First-principles data

HSEsol gives a 2D sheet of SnO [Pmn2₁] (2 layers) a calculated band gap of 2.88 eV. As measured, SnO (P4/nmm) has an optical gap of 4.2 eV (nanostructure, 1 layer, electron energy-loss onset).